{"compound": "InBN2", "space_group": "R3m", "method": "PET-OMat-S (machine-learned potential)", "remark": "without LO-TO splitting", "ω_max(Γ) [cm-1]": 1217}
{"compound": "AlTc2", "space_group": "I4/mmm", "system": "-1.5% strain applied along the [001] axis", "method": "r2SCAN", "remark": "without LO-TO splitting", "ω_max(Γ) [cm-1]": 354}
{"compound": "SnHfS2Se2", "space_group": "P3m1", "system": "under an applied pressure of 1 GPa", "method": "optB88-vdW", "remark": "without LO-TO splitting", "ω_max(Γ) [cm-1]": 319}
{"compound": "SnZnO2", "space_group": "P4mm", "system": "under an applied pressure of 2 GPa", "method": "PBE+D3(BJ)", "remark": "without LO-TO splitting", "ω_max(Γ) [cm-1]": 524}
{"compound": "PbMg", "space_group": "Pmma", "method": "MACE-MPA-0 (machine-learned potential)", "remark": "doubtful; without LO-TO splitting", "ω_max(Γ) [cm-1]": 156}
{"compound": "Ir3TaO8", "space_group": "Cmmm", "method": "PET-OMat-S (machine-learned potential)", "remark": "without LO-TO splitting", "ω_max(Γ) [cm-1]": 784}
{"compound": "tetradymite-type Sb2SeTe2", "system": "under biaxial strain of +2% in the (0001) plane", "method": "PBE+D3(BJ)", "remark": "without LO-TO splitting", "ω_max(Γ) [cm-1]": 173, "experiment": "unstrained Sb2SeTe2 (rhombohedral tetradymite-type, R-3m): highest zone-centre phonon = 168 cm⁻¹ (300 K, polarised micro-Raman)"}
{"compound": "ordered GaP0.5As0.5", "space_group": "P3m1", "system": "under an applied pressure of 1.5 GPa", "method": "GFN1-xTB (tight binding)", "remark": "without LO-TO splitting", "ω_max(Γ) [cm-1]": 313}
{"compound": "InGaSe2", "space_group": "R3m", "method": "PBE+D3(BJ)", "remark": "without LO-TO splitting", "ω_max(Γ) [cm-1]": 268}
{"compound": "VHfCr4C4", "space_group": "C2/m", "method": "PET-OMat-S (machine-learned potential)", "remark": "without LO-TO splitting", "ω_max(Γ) [cm-1]": 710}
{"compound": "AlAgTa2", "space_group": "Pmmm", "method": "PET-OMat-S (machine-learned potential)", "remark": "without LO-TO splitting", "ω_max(Γ) [cm-1]": 296}
{"compound": "Pt3PdFe3", "space_group": "R3", "method": "PET-OMat-S (machine-learned potential)", "remark": "without LO-TO splitting", "ω_max(Γ) [cm-1]": 204}
{"compound": "InFe3", "space_group": "Pm-3m", "system": "lattice fixed to that of Pt3In", "method": "PBE", "remark": "without LO-TO splitting", "ω_max(Γ) [cm-1]": 172}
{"compound": "zinc-blende GeC", "system": "under biaxial strain of -1.5% in the (110) plane", "method": "PBEsol", "remark": "without LO-TO splitting", "ω_max(Γ) [cm-1]": 687}
{"compound": "NbSn2ScO6", "space_group": "P4/mmm", "method": "MACE-MPA-0 (machine-learned potential)", "remark": "without LO-TO splitting", "ω_max(Γ) [cm-1]": 696}
{"compound": "TaN", "space_group": "F-43m", "system": "lattice fixed to that of HfN", "method": "PBE", "remark": "without LO-TO splitting", "ω_max(Γ) [cm-1]": 251}